rhombohedral TiPtNi2Al4 (space group R3m) by EAM (force field) (remark: without LO-TO splitting) => top zone-centre optical mode 286 cm-1
trigonal ordered Ba0.5Sr0.5InP (space group P-3m1) by MACE-MPA-0 (machine-learned potential) (remark: without LO-TO splitting) => top zone-centre optical mode 239 cm-1
tetragonal MgIr2CoC (space group P4/mmm) by SevenNet-l3i5 (machine-learned potential) (remark: without LO-TO splitting) => top zone-centre optical mode 440 cm-1
orthorhombic Cl (space group Cmce), under an applied pressure of 3 GPa by r²SCAN+D3(BJ) (remark: without LO-TO splitting) => top zone-centre optical mode 495 cm-1 [experiment: Cl (Cmce) at ambient pressure: highest zone-centre phonon = 539 cm⁻¹ (Raman spectroscopy)]
tetragonal MgPbBi2 (space group P4/mmm) by PET-OMat-S (machine-learned potential) (remark: without LO-TO splitting) => top zone-centre optical mode 135 cm-1
WMoIr2Ru4 (space group Amm2) by PET-OMat-S (machine-learned potential) (remark: without LO-TO splitting) => top zone-centre optical mode 236 cm-1
monoclinic Sr2SnIrO6 (space group C2/m) by MACE-MPA-0 (machine-learned potential) (remark: without LO-TO splitting) => top zone-centre optical mode 653 cm-1
monoclinic C2H4Sb4 (space group Cc), under an applied pressure of 1.5 GPa by rVV10 (remark: without LO-TO splitting) => top zone-centre optical mode 2937 cm-1
HfCo4Zn2Ge (space group P4/mmm) by MACE-MPA-0 (machine-learned potential) (remark: without LO-TO splitting) => top zone-centre optical mode 267 cm-1
ScNiGa (space group P-62m) by SevenNet-l3i5 (machine-learned potential) (remark: without LO-TO splitting) => top zone-centre optical mode 236 cm-1
cubic TiCo4Ni (space group F-43m) by MACE-MPA-0 (machine-learned potential) (remark: without LO-TO splitting) => top zone-centre optical mode 362 cm-1
tetragonal WRhNi2 (space group P4/mmm) by PBEsol (remark: without LO-TO splitting) => top zone-centre optical mode 242 cm-1
monoclinic Ga7P2As3Sb2 (space group Cm) by PET-MAD-S 1.6+D3(BJ) (machine-learned potential) (remark: without LO-TO splitting) => top zone-centre optical mode 361 cm-1
rhombohedral Mg2InVO6 (space group R3) by SevenNet-l3i5 (machine-learned potential) (remark: without LO-TO splitting) => top zone-centre optical mode 684 cm-1
orthorhombic ordered TaCoGe0.5Si0.5 (space group Pmc21) by MACE-MPA-0 (machine-learned potential) (remark: without LO-TO splitting) => top zone-centre optical mode 430 cm-1
cubic Cs2TlRhCl6 (space group Fm-3m) by PBEsol (remark: without LO-TO splitting) => top zone-centre optical mode 309 cm-1
tetragonal Ta4RhNi (space group I422) by HSE06 (remark: without LO-TO splitting) => top zone-centre optical mode 345 cm-1
orthorhombic Ca3ZnO4 (space group Amm2) by MACE-MPA-0 (machine-learned potential) (remark: without LO-TO splitting) => top zone-centre optical mode 477 cm-1
CuAu-ordered In0.5Ga0.5P, (001) plane strained biaxially by +2.4%, remaining dimensions unchanged by PBEsol (remark: without LO-TO splitting) => top zone-centre optical mode 316 cm-1 [experiment: unstrained In0.5Ga0.5P (alloy, F-43m): highest zone-centre phonon = 372 cm⁻¹ (infrared transmission)]
hexagonal SrPdP (space group P63/mmc) by MACE-MPA-0 (machine-learned potential) (remark: without LO-TO splitting) => top zone-centre optical mode 220 cm-1
trigonal V2Fe (space group P-3m1) by PET-OMat-S (machine-learned potential) (remark: without LO-TO splitting) => top zone-centre optical mode 303 cm-1
WS2, sheet by PBEsol (remark: without LO-TO splitting) => top zone-centre optical mode 438 cm-1
monoclinic Pt16BiP (space group C2/m) by PBEsol (remark: without LO-TO splitting) => top zone-centre optical mode 298 cm-1
tetragonal TiFe2Al (space group P4/mmm), -2.25% (100) biaxial strain by PET-OMat-S (machine-learned potential) (remark: without LO-TO splitting) => top zone-centre optical mode 383 cm-1
tetragonal Cr4Ga (space group I4/m) by PBEsol (remark: without LO-TO splitting) => top zone-centre optical mode 344 cm-1
CsNa2PSe4 (space group I-42m) by PET-MAD-S 1.6+D3(BJ) (machine-learned potential) (remark: without LO-TO splitting) => top zone-centre optical mode 416 cm-1
tetragonal TiVSi (space group P4/nmm) by PBEsol (remark: without LO-TO splitting) => top zone-centre optical mode 413 cm-1
hcp Ni, -2% (10-10) biaxial strain by PBEsol (remark: without LO-TO splitting) => top zone-centre optical mode 329 cm-1
tetragonal PtCu3Al4 (space group P4/mmm) by MACE-MPA-0 (machine-learned potential) (remark: without LO-TO splitting) => top zone-centre optical mode 355 cm-1
cubic Pu4BiAs3 (space group Pm-3m) by PET-OMat-S (machine-learned potential) (remark: without LO-TO splitting) => top zone-centre optical mode 159 cm-1
tetragonal Ta8Li (space group I4/mmm) by PET-OMAD-S (machine-learned potential) (remark: without LO-TO splitting) => top zone-centre optical mode 473 cm-1
orthorhombic MnVPt6Ni (space group Fmm2) by PET-OMat-S (machine-learned potential) (remark: without LO-TO splitting) => top zone-centre optical mode 256 cm-1